Simulation summary

| formula | space group | case | functional | remark | result | experiment |
|---|---|---|---|---|---|---|
| CdInAsTe | R3m | - | r²SCANh | - | computed lowest direct band-gap energy E_dir 0.457 eV | - |
| CdSc4Zr | P4/mmm | - | HISS | - | DOS within ~0.4 eV of E_F 0.959 states/eV per atom | - |
| ZrWSn2Se8 | C2/m | - | r²SCAN+D3(BJ)-ATM | - | DOS within ~0.4 eV of E_F 0.417 states/eV per atom | - |
| SnZr3 | I4/mmm | - | DFT-PBEsol | - | atomic volume 22 Å³ per atom | SnZr3 (Pm-3n): volume = 22.31 Å³/atom (diffraction) |
| Sc4PN3 | Pm-3m | - | HISS | - | computed band gap 0.3 eV | - |
| Pt3Pd2 | P-3m1 | - | SevenNet-l3i5 (machine-learned potential) | - | atomic volume 16 Å³ per atom | - |
| Sn2PbSi | P-6m2 | -1% [0001] uniaxial strain | DFT-r2SCAN | without LO-TO splitting | highest Γ-point phonon frequency 413 cm⁻¹ | - |
| rutile SnO2 | - | under biaxial strain of -3.6% in the (100) plane, other dimensions fixed | DFT-PBEsol | - | strain energy per atom 47.62 meV/atom; mean biaxial stress (tension positive) -17.11 GPa | - |